Simulation summary

SnS₂ (I4̄2d)
functional: r²SCAN
remark: doubtful: it includes the strain energy of another functional's geometry
energy relative to the Fd3̄m phase: 76.37 meV/atom

open-framework Si (Si24), -0.75% isotropic strain within the (001) plane
functional: SCC-DFTB (tight binding)
E(ε) − E(0): 1.553 meV/atom
half-trace of the in-plane stress tensor (compression negative): -1.522 GPa

simple cubic Sb
functional: PW91
mean Fermi speed: 15.57 10⁵ m/s

YAg₃B (Pm3̄m)
functional: PET-OMat-S (machine-learned potential)
volume per atom: 18.0 Å3/atom

hcp Li (P63/mmc)
functional: r²SCAN
volume per atom: 21.1 Å3/atom
experiment: volume 21.34 Å³/atom (78 K, diffraction)

Si₃Ge₂Sn (P3m1)
functional: GFN1-xTB (tight binding)
volume per atom: 24.1 Å3/atom

Ga4PbSi (R3m)
functional: MACE-MPA-0 (machine-learned potential)
remark: without LO-TO splitting
maximum zone-center phonon frequency (no LO-TO splitting): 213 cm-1

ordered Hf₀.₅Zr₀.₅O₂ (P4̄m2), at 9 GPa
functional: GGA-PBEsol
(V − V0)/V0: -4.100 %